Simulation summary

Calculations on WVTaSi6 (Fmm2) with r2SCAN yield a volume per atom of 13.5 Å^3/atom.

With PBEsol, we obtain for AlZn5Cu6 (Cmmm) a volume per atom of 12.4 Å^3/atom.

With PBEsol, we obtain for Ga2AlAsSe3 (Cm) a volume per atom of 24.0 Å^3/atom.

With SCAN+rVV10, we obtain for ordered Na0.5Li0.5RaAgAs2 (C222) a volume per atom of 24.0 Å^3/atom.

Calculations on ordered Cd0.5Zn0.5Se0.5Te0.5 (Cm) with Stillinger-Weber (force field) yield a volume per atom of 27.8 Å^3/atom.

Calculations on ordered K0.5Na0.5CaBr3 (R3) with r2SCAN yield a volume per atom of 33.2 Å^3/atom.

Calculations on Zn4Pt4Rh3IrSc4 (P-43m) with r2SCAN yield a volume per atom of 15.3 Å^3/atom.

With PET-OMAD-S (machine-learned potential), we obtain for SnCsSe3 (P-1) a volume per atom of 34.9 Å^3/atom.

With PET-OMat-S (machine-learned potential), we obtain for Zn6AgCuMg (Cm) a volume per atom of 15.3 Å^3/atom.

With SevenNet-0 (machine-learned potential), we obtain for PtSO4 (Cmcm) (remark: doubtful: it relaxed to a cell whose proportions differ from the given one's by over 8%) a volume per atom of 13.1 Å^3/atom.

Calculations on Sn5Sr3 (Cmcm) with SevenNet-0 (machine-learned potential) yield a volume per atom of 32.3 Å^3/atom. Experiment gives it a volume of 30.90 Å³/atom (diffraction).

With SevenNet-0 (machine-learned potential), we obtain for AlTi3N (Cmcm) a volume per atom of 14.2 Å^3/atom.

With HSE06, we obtain for Bi3Cs3S3TeSe2 (Cm) a volume per atom of 33.6 Å^3/atom.

With PBEsol, we obtain for AgCdAu6Mn (Cm) a volume per atom of 16.9 Å^3/atom.

With PET-MAD-S 1.6+D3(BJ) (machine-learned potential), we obtain for ZrSn2S4Se2 (C2/m) a volume per atom of 24.1 Å^3/atom.

Calculations on GeBi2S4 (R-3m) with r²SCAN+rVV10 yield a volume per atom of 24.3 Å^3/atom.